DFT results

Formula	Symmetry	Case	Functional	Remark	Result	expt.
InBiO4	P2_1/c	-	DFT-r2SCAN	-	net magnetization 0.0 μB/atom	-
Bi2OS2	C2/m	-	DFT-HSE06	-	computed band gap Eg 2.0 eV	Bi2OS2 (P4/nmm): optical gap = 0.99 eV (from a Tauc plot that assumes a direct transition, at an unstated temperature, by diffuse reflectance, on a powder)
InCo2Sc6(010)	Immm	-	DFT-r2SCAN	-	E_surf 1.3 J/m2	-
Zn2Sn2AsP3	C2	-	r²SCAN, of the electrons alone, at long wavelengths	-	optical birefringence 0.044; real part of the refractive index 3.344	-
Zn4Pt2Ac	P4_2/mnm	-	G₀W₀@r²SCAN	-	τe at 2 eV (G₀W₀) 7.2 fs; G0W0 electron inelastic mean free path at 2 eV 3.4 nm; G0W0 electron inelastic mean free path at 5 eV 1.1 nm; G0W0 hole lifetime at 2 eV 8.6 fs; inelastic scattering length of holes at 2 eV in the G0W0 approximation 4.5 nm	-
Sr4Mn3O10	Cmce	(010) surface	r²SCAN+U	-	valence band maximum below the vacuum level 4.3 eV	-
MnCd2Te3	Imm2	temperature: 300	Boltzmann equation in the hybrid HSE06	without scattering by spins	average lattice thermal conductivity at room temperature (HSE06) 5.91 W/(m K); LTC in the most thermally resistive direction at room temperature from the phonon Boltzmann equation at the HSE06 level 5.52 W/(m K); ratio of maximum to minimum directional lattice thermal conductivity at room temperature from the Boltzmann transport equation with HSE06 1.12	-
TiMn2O6	P-31m	-	DFT-r2SCAN	-	V/N 9 A^3/atom	-